Calculated properties

formula, space group, case, theory, volume [Å³ per atom], experiment
InTe, P63/mmc, +0.8% uniaxial strain along [11-20], LDA, 34, unstrained InTe (Fm-3m): volume = 29.22 Å³/atom (diffraction)
Sn2GePb, P3m1, -3% uniaxial strain along [0001], SCAN, 33, -
rhombohedral Sc2InAlO6, R3, ordered R3 structure with 54% unlike-atom pairs, LDA, 11, -
orthorhombic KYMnO4, Pbcm, -, PBE+U, 13, -